Computed values

compound	symmetry	system	functional	remark	theoretical smallest direct gap [eV]	experiment
AgAlS2	P3m1	-	PBE0@PBE	-	3.707	AgAlS2 (I-42d): band gap 3.13 eV (single crystal, room-temperature gap)
cubic NaPbI3	#221	-	HSE06@PBE	-	1.494	-
wurtzite CdS	-	under biaxial strain of -0.8% in the (0001) plane	GLLB-SC	-	2.307	unstrained CdS (P63mc): band gap 2.42 eV
orthorhombic WMoSe4	#59	+1% strain applied along the [010] axis	PBE+D3(BJ)	-	1.078	unstrained WMoSe4 (alloy, P63/mmc): smallest direct gap 1.6 eV (80 K, reflectance)
rhombohedral InAlO3	#146	-	HSE06@PBE	-	4.355	-
rutile TiO2	#136	+1% equibiaxial strain in (001), other strain components zero	GW (G₀W₀@PBE)	-	3.234	unstrained TiO2 (rutile, P42/mnm): smallest direct gap 3.2 eV
galena (PbS)	-	-	DFT (PBE)	-	0.301	smallest direct gap 0.41 eV (rocksalt, 300 K)
tetragonal ScLuAl2O6	#121	-	DFT (PBEsol)	-	2.998	-
CdZn2HgSe2Te2	Cmm2	+6.75% shear strain between [010] and [100]	PBEsol+D3(BJ)	doubtful: the gap is so narrow that the bands may be crossed or inverted	0.053	-
tetragonal CdZn2O3	#119	under biaxial strain of +1.5% in the (001) plane	HSE06@PBE	-	1.753	-
GaP	-	under biaxial strain of +1.6% in the (001) plane	HSE06@PBE	-	2.164	unstrained GaP (F-43m): smallest direct gap 2.88 eV
Sb2S3	-	nanosheet	DFT (PBE)	-	1.391	-
tetragonal Zn2SSe	#115	-	GW (G₀W₀@PBE)	-	2.429	-
orthorhombic NaIO2Br2	#63	-	HSE06@PBE	-	3.010	-
cubic SrTiO3	Pm-3m	at 5 GPa	GW (G₀W₀@PBE)	-	3.733	SrTiO3 (cubic perovskite, Pm-3m) at ambient pressure: smallest direct gap 3.77 eV (single crystal, 300 K, spectroscopic ellipsometry)
tetragonal KLaZr2O6	#121	+2.4% equibiaxial strain in (001), other strain components zero	HSE06@PBE	-	5.365	-
orthorhombic Ba2TiPbO6	#38	under biaxial strain of +3.6% in the (100) plane	PBE0	-	3.355	-
InGaSe2	-	nanosheet	HSE06@PBE	-	2.528	-
rock-salt YN	Fm-3m	-	HSE06 hybrid DFT	-	1.584	smallest direct gap 1.45 eV (powder, optical absorption edge)
monoclinic Ge3SnO8	#12	-	LDA+U	-	1.024	-
InAlPAs	Pmm2	at 1 GPa	GW (G₀W₀@PBE)	-	1.514	-
Hg2SnSe4	I-4	-	HSEsol	-	0.847	-
trigonal Al3PAs2	#156	-	DFT-LDA	-	1.919	-
beta-Sn3N4	-	-	HSE06 hybrid DFT	-	1.377	Sn3N4 (γ, spinel, Fd-3m): band gap 1.6 eV (direct, approximate)